First-principles data

crystal, space group, case, theory, remark, theoretical electronic band gap [eV], measured
PbBrI, P3m1, biaxially strained by -0.8% in the (0001) plane, r2SCANh, -, 3.30, -
alpha-gallia, -, biaxially strained by +1.2% in the (0001) plane, LAK, -, 3.65, "unstrained Ga2O3 (α, corundum, R-3c): band gap 5.1 eV"
TlAlF4, P4/mmm, +3% uniaxial strain along [001], AM05, -, 4.17, -
Li-Ag-Sn compound Li3Ag3Sn2, Pmm2, biaxially strained by -4.5% in the (001) plane, PBEsol+D3(BJ), -, 0.00, -
magnesium zinc oxide MgZnO2, R-3m, -, r²SCAN, -, 3.38, Mg0.5Zn0.5O (alloy): band gap 4.5 eV (film)
Ru2GeSi, P4/mmm, at p = 8 GPa, BLYP, -, 0.00, "RuSi0.5Ge0.5 (alloy, P213) at ambient pressure: band gap 0.2 eV (electrical transport)"
molybdenum mononitride, P6_3/mmc, -, LAK, -, 0.00, "MoN (hexagonal, ordered, P63mc): band gap 0 eV (a metal, no gap)"
Co3GeSi2, Cmmm, biaxially strained by +2% in the (010) plane, DFT-LDA, -, 0.00, -
magnesium hafnate, R3c, -, HSEsol, -, 6.72, -
lithium aluminum tin oxide LiAlSn2O6, R3, "biaxially strained by +2.4% in the (0001) plane, cell otherwise fixed", r²SCAN, -, 2.78, -
indium gallium aluminum arsenide InGaAlAs3, Cm, -, GGA-PBE, -, 0.33, -
Sn5S9Se, -, "2D form, biaxially strained in plane by +2%", GGA-PBEsol, -, 1.20, -
Ge8SSe7, Cm, -, optB88-vdW, -, 0.78, -
Ge2SbAsTe5, P3m1, biaxially strained by +1.5% in the (0001) plane, GLLB-SC, -, 0.35, -
SnGe6Si, P3m1, -1.5% [0001] uniaxial strain, HSE, -, 0.00, -
SrCaAl2O6, P4/mmm, at 3 GPa, SCAN, -, 0.00, -
Li4AgF5, I4/mmm, -, HSE, -, 2.30, -
trimagnesium diantimonide, P-3m1, -, GW (G₀W₀@PBE), -, 0.57, band gap 0.8 eV
silicon(IV) oxide, Cmcm, biaxially strained by -0.5% in the (100) plane, HSE06@PBE, -, 7.26, "unstrained SiO2 (quartz, P3121): band gap 9.0 eV (approximate)"
Bi3Sb3Se4S2, P3m1, at p = 1.5 GPa, r2SCAN+D3(BJ), -, 0.00, -
delta-HAlO2, Pmn2_1, -, GW (G₀W₀@PBE), -, 8.84, -
palladium nickel germanide PdNiGe2, Pmn2_1, biaxially strained by -2.4% in the (010) plane, LAK, -, 0.00, -
titanium tungsten molybdenum sulfide TiW2MoS8, P3m1, +1.5% [11-20] uniaxial strain, revTPSS, -, 0.00, -
lanthanum silver oxide LaAgO2, R-3m, at p = 10 GPa, HSE06@PBE, "doubtful: the step to a band edge, which was taken from another method's bands, may not hold here", 4.27, -